Calculated properties

Q: What does r2SCAN+D3(BJ) give for triclinic C₂₆H₁₀N₄ [P1̄, triclinic]?
A: The lattice constant c is 11.86 Å, the density is 1.450 g/cm³, the mean distance to the nearest neighbour is 1.192 Å, the shortest distance from C to its first shell of neighbours is 1.081 Å and the longest distance from C to its first shell of neighbours is 1.444 Å.

Task: estimate the HSE06 hybrid DFT result for Ba2LaRuO6 [P-1].
Answer: magnetic moment 0.3 μB per atom

Q: What does r2SCAN meta-GGA give for tetragonal HgGaTe₂ [I4/mcm, tetragonal]?
A: The formation energy is -0.2 eV per atom.

Q: What does r2SCAN meta-GGA give for trigonal ordered Sn₁.₂₅Si₀.₇₅Pb [P3m1, trigonal] (under an applied pressure of 0.5 GPa)?
A: The volume is 33 Å³ per atom.

Task: estimate the r2SCAN+D4 result for rhombohedral In₄Te₂SeS [R3m, rhombohedral].
Answer: formation energy -0.6 eV per atom

Task: estimate the PET-MAD-S 1.6 (machine-learned potential) result for tetragonal Sc₂Ru₄GaSn [P4/mmm, tetragonal] (remark: without LO-TO splitting).
Answer: highest zone-center phonon 275 cm⁻¹

Q: What does MACE-MPA-0 (machine-learned potential) give for hexagonal MoIrSi [P6̄2m, hexagonal] (remark: without LO-TO splitting)?
A: The highest zone-center phonon is 389 cm⁻¹.

Task: estimate the r2SCAN meta-GGA result for Ba2LuBiO6 [C2/m].
Answer: electron effective mass 0.37 electron masses

Q: What does v2-sregTM give for tetragonal Mo₂NiCo [P4/mmm, tetragonal] (remark: doubtful)?
A: The computed band gap is 0.0 eV.

Task: estimate the r2SCAN+D3(BJ) result for tetragonal Hf₃Te₂ [I4/mmm, tetragonal] (uniaxial strain ε = +2.25% along [100]).
Answer: density of states within about 0.2 eV of the Fermi level 0.400 states/eV per atom, energy relative to the unstrained cell 3.777 meV/atom and uniaxial stress, positive in tension 2.406 GPa

Task: estimate the PET-OMat-S (machine-learned potential) result for Ta2VSiC4 [P3m1].
Answer: volume 13 Å³ per atom

Task: estimate the MACE-MPA-0 (machine-learned potential) result for hexagonal Ru₇Ir [P6̄m2, hexagonal].
Answer: shear modulus (Hill average) 212.8 GPa, Young's modulus (Hill average) 534.2 GPa, elastic constant C11 691.0 GPa, elastic constant C12 216.6 GPa, elastic constant C13 205.4 GPa and elastic constant C33 637.4 GPa

Q: What does r2SCAN meta-GGA give for TiGaCl6 [R-3]?
A: The formation energy is -1.5 eV per atom.

Q: What does PET-OMat-S (machine-learned potential) give for TiNb2Pt4Al [R-3m] (remark: doubtful: the cell is unstable against strain in DFT)?
A: The elastic constant C11 is 268.8 GPa, the elastic constant C12 is 199.6 GPa, the elastic constant C13 is 109.7 GPa, the elastic constant C33 is 317.0 GPa and the elastic constant C44 is 20.69 GPa.

Q: What does HSE06 hybrid DFT give for trigonal InAl₅As₃P₃ [P3m1, trigonal] (uniaxial strain ε = -1.5% along [112̄0])?
A: The lattice constant a is 3.985 Å, the lattice constant c is 19.64 Å, the density is 3.523 g/cm³, the mean distance to the nearest neighbour is 2.406 Å, the shortest distance from In to its first shell of neighbours is 2.537 Å and the longest distance from In to its first shell of neighbours is 2.620 Å.

Task: estimate the r2SCAN meta-GGA result for BaInSn4 [Immm].
Answer: volume 31 Å³ per atom

Task: estimate the r2SCAN meta-GGA result for tetragonal HfZrSi₂O₈ [P4̄2m, tetragonal].
Answer: formation energy -2.9 eV per atom

Q: What does DFT (PBEsol) give for Zr2TaNbGe2 [Immm] (-2.4% biaxial strain in the (001) plane) (remark: doubtful: the average over energy may be far from the value at the Fermi level itself, and can even change the other way)?
A: The density of states within about 0.2 eV of the Fermi level is 0.434 states/eV per atom.

Task: estimate the r2SCAN meta-GGA result for tetragonal ordered Sn₀.₂₅Si₀.₇₅ [P4̄m2, tetragonal] (with the lattice vectors of GeSi₃).
Answer: mean distance to the nearest neighbour 2.356 Å and mean distance from the Sn site to its 4 nearest neighbours 2.460 Å

Task: estimate the vdW-DF-cx result for hexagonal WRh₃ [P6₃/mmc, hexagonal].
Answer: formation energy -0.3 eV per atom

Q: What does PET-MAD-S 1.6 (machine-learned potential) give for hexagonal TiWAlC [P6̄m2, hexagonal]?
A: The volume is 13 Å³ per atom.

Task: estimate the DFT (PBEsol) result for C15 ZrCo2 [Fd-3m].
Answer: formation energy -0.4 eV per atom
In the lab, it shows a formation enthalpy of -107 kJ/mol, or -0.371 eV/atom (298 K, direct synthesis calorimetry).

Task: estimate the DFT (PBEsol) result for CoTi3Cu4 [P4mm].
Answer: reflectance at 589 nm 62.44 %, refractive index at 589 nm 2.700, extinction coefficient at 589 nm 3.882 and refractive index at 193 nm 1.060

Task: estimate the MACE-MPA-0 (machine-learned potential) result for orthorhombic Hf₂PdPtGe₂ [Pmc2₁, orthorhombic] (remark: without LO-TO splitting).
Answer: highest zone-center phonon 225 cm⁻¹

Q: What does DFT-LDA give for orthorhombic tantalum monoboride (TaB) [Pnma, orthorhombic]?
A: The density of states within about 0.2 eV of the Fermi level is 0.195 states/eV per atom.

Task: estimate the r2SCAN meta-GGA result for orthorhombic Cd₃In₂Al [Cmmm, orthorhombic] ((001) biaxial strain, ε_∥ = -3.6%, ε_⊥ = 0) (remark: doubtful).
Answer: energy relative to the unstrained cell 24.10 meV/atom

Task: estimate the HSE06 hybrid DFT result for monoclinic Ga₄Al₂AsSb₅ [C2, monoclinic] ((001) plane strained biaxially by +1%).
Answer: electron effective mass 0.06 electron masses

Task: estimate the DFT (PBEsol) result for Ba2GeTe3 [P-3m1].
Answer: volume 36 Å³ per atom

Task: estimate the r2SCAN+rVV10 result for rhombohedral RhCu₃Al₃ [R3m, rhombohedral].
Answer: density of states within about 0.2 eV of the Fermi level 0.380 states/eV per atom

Q: What does DFT (PBEsol) give for monoclinic PdCo₂Pt₅Ni₂ [P2/m, monoclinic] (uniaxial strain ε = -1% along [100])?
A: The density of states within about 0.2 eV of the Fermi level is 1.181 states/eV per atom, the spin polarisation near the Fermi level is -45.72 %, the largest spin moment on one atom is 1.922 μB, the energy relative to the unstrained cell is 1.355 meV/atom and the uniaxial stress, positive in tension is -3.087 GPa.

Task: estimate the HSE06 hybrid DFT result for triclinic HfNb₃In₂ [P1, triclinic].
Answer: volume 20 Å³ per atom

Task: estimate the DFT (PBEsol) result for Zn6S3SeTe2 [Cm].
Answer: hole mass (harmonic mean over directions) 0.273 m_e